rock-salt zirconium(III) nitride
functional: PBE
lattice parameter a: 4.594 angstrom
mass density: 7.210 g/cc
average nearest-neighbor distance ⟨d_NN⟩: 2.297 angstrom
observed: a = 4.577 Å (fcc), density 7.32 g/cm³ (theoretical density)

delafossite PtCoO₂, at 1.5 GPa
functional: PBEsol
lattice parameter a: 2.801 angstrom
unit-cell parameter c: 17.71 angstrom
mass density: 11.84 g/cc
average nearest-neighbor distance ⟨d_NN⟩: 1.909 angstrom
minimum first-shell coordination distance d_min of Co: 1.884 angstrom
largest Co–ligand distance in the first coordination shell: 1.884 angstrom
observed: PtCoO2 (delafossite, R-3m) at ambient pressure: a = 2.823, c = 17.808 Å (hexagonal setting, powder XRD)

MoReTe₄ (space group P6̄m2)
functional: PBE+D3(BJ)
lattice parameter a: 3.537 angstrom
unit-cell parameter c: 13.41 angstrom
mass density: 9.059 g/cc
average nearest-neighbor distance ⟨d_NN⟩: 2.706 angstrom

Sr2VIrO6 (space group C2/m)
functional: PBE+U
lattice parameter a: 9.617 angstrom
unit-cell edge length b: 5.539 angstrom
unit-cell parameter c: 5.608 angstrom
∠(a, c) of the conventional cell: 125.5 deg